tetragonal Ni2MnGa(100) slab (space group I4/mmm), 7.6 Å film | PBE | avg. NN distance rNN: 2.483 angstrom | slab thickness d between the centres of the outermost atoms: 5.917 angstrom | minimum atomic pair distance r_min: 2.407 angstrom
orthorhombic SnGeSi14 (space group Amm2) | r2SCANh | calculated VBM–CBM gap: 1.09 eV
tetragonal LaNi2Si2(100) slab (space group I4/mmm), 6.1 Å film | PBEsol | avg. NN distance rNN: 2.408 angstrom | slab thickness d between the centres of the outermost atoms: 4.219 angstrom | minimum atomic pair distance r_min: 2.208 angstrom
rocksalt barium selenide(001) slab, 13.3 Å film | PBE | E_vac − E_CBM: 2.30 eV; vs experiment: BaSe (cubic, Fm-3m): electron affinity 0.95 eV (298 K)
wurtzite SiGe (space group P63mc), P substituting for Ge, 1 in 24 | PBEsol (remark: doubtful) | substitution energy E_sub: 0.25 eV
monoclinic Ga2AlAs3(010) slab (space group Cm), 6.0 Å film | PBEsol | E_vac − E_CBM: 4.91 eV
MoSSe, Ta_Mo in a sheet, 1 in 12 | HSEsol (remark: doubtful) | E_vac − E_CBM: 5.37 eV
cubic VCo2Si(110) slab (space group Fm-3m), 6.0 Å film | PBE | max. atomic spin moment ms: 0.403 Bohr magnetons
3R-molybdenum diselenide, isolated sheet, 2 layers | PBE0@PBE | calculated VBM–CBM gap: 2.26 eV; vs experiment: MoSe2 (3-layer polytype, R3m): optical gap 1.4 eV (nanostructure, 2 layers, 4 K, photoluminescence)
trigonal GaInAsBi(11-20) slab (space group P3m1), 8.7 Å film | HSE03 | calculated VBM–CBM gap: 1.15 eV
BiSeI (space group Pnma) | HSE06+D3(BJ) | calculated VBM–CBM gap: 2.24 eV; vs experiment: optical gap 1.3 eV (light polarised E parallel to c)
TaW (space group Cmmm), (100) surface, 9.6 Å film | PET-OMat-S (machine-learned potential) | E_surf: 3.29 J m⁻²
tetragonal zirconium nitride (space group I4/mmm), under -3% of biaxial strain in the (001) plane | PBE+SOC | mean density of states in a window of roughly ±0.4 eV centred on EF: 0.313 states/eV per atom
fluorite-type cobalt disilicide | PBE | mean density of states in a window of roughly ±0.4 eV centred on EF: 0.351 states/eV per atom
SnGeO2, isolated sheet | PBEsol | E_vac − E_CBM: 3.01 eV
zincblende indium arsenide, As_In[0], 32-atom cell | PBEsol | calculated width of the largest electronic gap close to EF: 0.288 eV | calculated energy separation between the highest filled and lowest empty states: 0.288 eV; vs experiment: undoped InAs (zinc blende, F-43m): band gap 0.42 eV
zirconium nitride chloride, V_Zr[0] in a sheet, 24-atom cell | revTPSS (remark: doubtful: the run may have ended in a false, metastable or unconverged electronic or spin state) | total spin magnetic moment of the cell: 4 Bohr magnetons | max. atomic spin moment ms: 0.496 Bohr magnetons
rhombohedral TiNbC2(11-20) slab (space group R-3m), 9.3 Å film | PBEsol | work function φ: 3.93 eV
diamond cubic silicon(001) slab, 13.6 Å film, hydrogen-capped | HSE06 | calculated minimum direct energy gap: 1.665 eV; vs experiment: bulk Si (Fd-3m): smallest direct gap 3.37 eV (0 K, at Gamma point)
tetragonal iron trigallide(001) slab (space group P42/mnm), 9.9 Å film | PBE (remark: doubtful) | E_surf: 1.71 J m⁻²
monoclinic TiPtSe2Te2 (space group Pm), isolated sheet, 1 layer | r2SCAN+rVV10 | mean density of states in a window of roughly ±0.2 eV centred on EF: 0.259 states/eV per atom
SnZnS2, isolated sheet | HSE06@PBE | calculated width of the largest electronic gap close to EF: 2.447 eV | calculated energy separation between the highest filled and lowest empty states: 2.447 eV
trigonal Ga2InP3 (space group P3m1), Ge_Ga (site 1 of 2), 1 in 8 | r²SCAN | substitution energy E_sub: 1.74 eV
HfTiN2 (space group P4/mmm), (110) surface, 8.8 Å film | rev-vdW-DF2 | work function φ: 2.55 eV